crystal, symmetry, system, functional, remark, result, experiment
MgRh3B, Amm2, -, r2SCAN, -, average volume per atom 13.2 Å3/atom, -
cubic Hf3Si, "Pm-3m, #221", fixed Ti3Si cell, HSEsol, -, theoretical bandgap energy 0.00 eV, -
orthorhombic Mg2SO, "Cmmm, #65", -, HSE06, -, mixing energy relative to MgS and MgO in the P42/mnm structure 75.48 meV per atom, -
tetragonal ZrAlC2, "P4/mmm, #123", -, PBEsol, -, average volume per atom 11.5 Å3/atom, -
monoclinic LuO2, "C2/m, #12", -, r2SCAN, -, a-axis lattice constant 6.761 Å; cell length b 3.577 Å; c 6.036 Å; density ρ 9.466 g cm⁻³; mean nearest-neighbour distance 1.958 Å; mean bond length at the Lu site for 7-fold coordination 2.276 Å, -
ZrTa3Si4Te4, I4mm, +1.2% biaxial strain in the (001) plane, r2SCAN+D3(BJ), -, average volume per atom 21.5 Å3/atom, -
hexagonal NbAuAl, "P6_3/mmc, #194", -, HSE06, without LO-TO splitting, highest Γ-point phonon frequency 332 cm^-1, -
triclinic Ga6N2SbAs3, "P1, #1", -, PBEsol, -, average volume per atom 19.0 Å3/atom, -
Ga4Te3Se, Pm, +3% shear strain between [100] and [010], MVS, -, theoretical bandgap energy 1.19 eV, -
Sr2YSbO6, C2/m, -, HSE06, -, formation energy from the elements -2.75 eV atom⁻¹, -
Ba3SSe2, P-3m1, -, HSE06, -, average volume per atom 35.3 Å3/atom, -
rhombohedral ordered YTe0.5Se0.5, "R3m, #160", uniaxial strain ε = -0.75% along [11-20], LDA, doubtful, average v_F 2.902 10⁵ m/s, -
trigonal ZrTa5C6, "P-3m1, #164", -, PBEsol, -, intrinsic resistivity at 300 K 19.6 micro-ohm cm, -
tetragonal CsKRb2Mg4Sb4, "I4mm, #107", -, PBEsol, -, formation energy from the elements -0.59 eV atom⁻¹, -
orthorhombic In3P2Sb, "Imm2, #44", -, PET-MAD-S 1.6 (machine-learned potential), without LO-TO splitting, highest Γ-point phonon frequency 319 cm^-1, "In3P2Sb (alloy, F-43m): highest zone-centre phonon 295 cm⁻¹ (film, room-temperature Raman scattering)"
triclinic CaMg2ZnBi2N6, "P1, #1", -, vdW-DF3-opt1, doubtful: the gap is so narrow that the bands may be inverted, effective mass of electrons 0.09 m₀, -